When zabuyelite (Li$_2$CO$_3$) is calculated with rVV10, the a is 8.386 Å, the b-axis lattice constant is 4.991 Å, the cell parameter along the c axis is 6.141 Å and the β is 114.63 deg. In the lab, it shows a = 8.361, b = 4.977, c = 6.196 Å (298 K, neutron powder diffraction, on the paper's own axes).